Computed values

Pd2NiSn4 in R-3m, no. 166 (ε_[1-100] = +1.5%, uniaxial) was studied in DFT (PBEsol), where its volume equals 20.0 Å³ per atom.
Within PET-OMat-S (machine-learned potential), LuNiPb in P63mc, no. 186 (at 8 GPa) is found to have a volume of 19.1 Å³ per atom.
CaSn2Te3 in P-3m1, no. 164 (-1% (0001) biaxial strain) was studied in DFT (PBEsol), where its volume equals 31.1 Å³ per atom.
TaPt2Ni in I-4m2, no. 119 was studied in HISS+SOC, where its volume equals 14.3 Å³ per atom.
VMn2Si in P4/mmm, no. 123 (+1.5% (001) biaxial strain) was studied in CHGNet 0.3.0 (machine-learned potential) (remark: doubtful: it relaxed to a cell whose proportions differ from the given one's by over 8%), where its volume equals 11.5 Å³ per atom.
Within DFT (LDA), ordered MoS0.5Te1.5 in P3m1, no. 156 (+1% (0001) biaxial strain) is found to have a volume of 22.6 Å³ per atom.
Within MACE-MPA-0 (machine-learned potential), YScN2 in C2/m, no. 12 is found to have a volume of 13.2 Å³ per atom.
Al3B3Sb4As2 in P3m1, no. 156 was studied in DFT (r2SCAN), where its volume equals 21.8 Å³ per atom.
Within MACE-MPA-0 (machine-learned potential), RhCo2Ni in Pmm2 is found to have a volume of 11.9 Å³ per atom.
Experiment gives TiS (P63/mmc) a volume of 15.18 Å³/atom (diffraction). NiAs-type TiS was studied in DFT (PBEsol), where its volume equals 14.3 Å³ per atom.
AgBi2Sb in Pmmm was studied in BEEF-vdW, where its volume equals 30.9 Å³ per atom.
Within r2SCAN+rVV10, Co2Ag3Al3 in P4/mmm (at 5 GPa) (remark: doubtful) is found to have a volume of 13.8 Å³ per atom.
Ti2Ni2In in P4/mbm, no. 127 was studied in PET-OMat-S (machine-learned potential), where its volume equals 15.0 Å³ per atom.
SrZrWO6 in P312, no. 149 was studied in hybrid DFT (HSE06), where its volume equals 14.7 Å³ per atom.
Within rVV10, CS2 in Cmce, no. 64 (+1.5% (010) biaxial strain) is found to have a volume of 24.9 Å³ per atom.
HfRhIn5 in P4/mmm, no. 123 (at 1 GPa) was studied in MACE-MPA-0 (machine-learned potential), where its volume equals 21.8 Å³ per atom.
Al6As5Sb in P3m1 was studied in MACE-MPA-0+D3(BJ) (machine-learned potential), where its volume equals 23.6 Å³ per atom.
PbGeAs2 in P-4m2, no. 115 was studied in vdW-DF (remark: doubtful: it relaxed to a cell whose proportions differ from the given one's by over 8%), where its volume equals 33.7 Å³ per atom.
BaRuPtO6 in P312, no. 149 was studied in DFT (PBEsol), where its volume equals 14.8 Å³ per atom.
Within hybrid DFT (HSE06), In4NSb3 in I-42m, no. 121 is found to have a volume of 28.7 Å³ per atom.
Within DFT (PBEsol), BaCaAl4Se4Te4 in C222, no. 21 (ε_[010] = -0.75%, uniaxial) is found to have a volume of 29.5 Å³ per atom.
In experiments on AgNCO (P21/m) at ambient pressure, the volume is 14.89 Å³/atom (diffraction). AgNCO in P21/m, no. 11 (at 3 GPa) was studied in r2SCAN+D3(BJ), where its volume equals 12.9 Å³ per atom.
Au6Sn2Bi3Sb in Amm2, no. 38 (ε_[001] = -0.8%, uniaxial) was studied in DFT (r2SCAN), where its volume equals 24.3 Å³ per atom.
stannite Cu2CdSiTe4 in I-42m (-4.5% biaxial strain in the (100) plane) was studied in DFT (PBEsol), where its volume equals 26.2 Å³ per atom.